- Sc2InGaO6 (space group Cm), (001) in-plane biaxial strain of -1.2%: SevenNet-0+D3(BJ) (machine-learned potential) cell volume per atom 11.8 Å³ per atom
- zinc blende AlAs (space group F-43m), (001) in-plane biaxial strain of +1%: WC (remark: without LO-TO splitting) ω_max(Γ) 350 cm⁻¹; vs expt.: unstrained AlAs (zinc blende, F-43m): highest zone-centre phonon = 363 cm⁻¹ (Raman)
- 19H-SiC, (0001) in-plane biaxial strain of +2.4%, no out-of-plane cell relaxation: PBE hole eff. mass (directional harmonic avg.) 0.525 m₀, energy relative to the unstrained structure 20.87 meV/atom, ⟨σ_∥⟩ (tension positive) 12.68 GPa; vs expt.: unstrained SiC (α, hexagonal, P63mc): hole mass = 1 m_e
- Si3Ge5 (space group Pmm2), (100) in-plane biaxial strain of +0.75%: Tersoff (force field) energy relative to the unstrained structure 1.410 meV/atom, ⟨σ_∥⟩ (tension positive) 1.375 GPa
- Ag4GeSe2S2 (space group P-42_1m): PBEsol enthalpy of formation -0.05 eV per atom
- ZnNb2Se6 (space group P4_2/mnm): PBE enthalpy of formation -0.49 eV per atom
- Ge2HfTiO6 (space group Fm-3m): SevenNet-0 (machine-learned potential) cell volume per atom 12.6 Å³ per atom
- A7 Sb, uniaxially strained by -1% along [11-20]: PBEsol average lateral strain 0.348 %
- CoPd3Si8 (space group Cmmm): LAK (remark: doubtful: it includes the strain energy of another functional's geometry) enthalpy of formation 0.00 eV per atom
- FeCoB (space group Ima2), (001) in-plane biaxial strain of -0.75%: PBEsol calculated E_g 0.00 eV
- Nb2W2SSe7 (space group P3m1), under an applied pressure of 2 GPa: LDA mean density of states in a window of roughly ±0.4 eV centred on E_F 0.389 states/eV per atom
- AuZr2 (space group I4/mmm): r2SCAN (remark: doubtful: it includes the strain energy of another functional's geometry) enthalpy of formation -0.47 eV per atom
- TaMnFe4 (space group P63mc): PBEsol net magnetic moment μ 1.29 μB/atom
- CaCdCl4, two-dimensional crystal, lattice fixed to that of CaZnCl4: HSEsol IP 8.94 eV
- LuYZrTa (space group Pmm2), (001) in-plane biaxial strain of -0.75%: r2SCAN unit-cell edge length a 3.229 Å, unit-cell edge length b 5.108 Å, lattice constant c 5.934 Å, crystallographic density D_x 9.095 g/cm^3, average distance from each atom to its closest neighbor 3.080 Å, minimum first-shell distance around Y 3.192 Å
- hcp Ru (space group P63/mmc): PBE mean density of states in a window of roughly ±0.2 eV centred on E_F 0.800 states/eV per atom, mean magnitude of the group velocity on the Fermi surface 6.586 10⁵ m/s
- Na2TaNbO6 (space group Pmm2), under an applied pressure of 6 GPa: LAK calculated E_g 2.62 eV
- Al3TaO7 (space group C2221): PBEsol wavenumber of the lowest-lying optical phonon at the Brillouin zone centre (negative if imaginary) -266.1 cm⁻¹
- hcp Re, under an applied pressure of 5 GPa: PBE mean density of states in a window of roughly ±0.2 eV centred on E_F 0.858 states/eV per atom, mean magnitude of the group velocity on the Fermi surface 5.440 10⁵ m/s
- GeHfO4 (space group P2_1/c): r2SCAN (remark: without LO-TO splitting) ω_max(Γ) 813 cm⁻¹
- MnPS3, two-dimensional crystal, biaxial in-plane strain ε = +1.5%: HSEsol calculated E_g 1.98 eV
- InAl4P2As3 (space group R3m), uniaxially strained by +1% along [0001]: GFN1-xTB (tight binding) energy relative to the unstrained structure 0.709 meV/atom, uniaxial stress (tension positive) 1.014 GPa
- SnSi4Ge5 (space group I-4), ε = +2% along [100], all other strain components zero: PBEsol (remark: doubtful) m_e* 0.27 m₀
- RbBr (space group Pm-3m): LDA low-frequency dielectric constant 6.8; vs expt.: RbBr (Fm-3m): static permittivity = 4.9 (infrared reflectivity oscillator fit)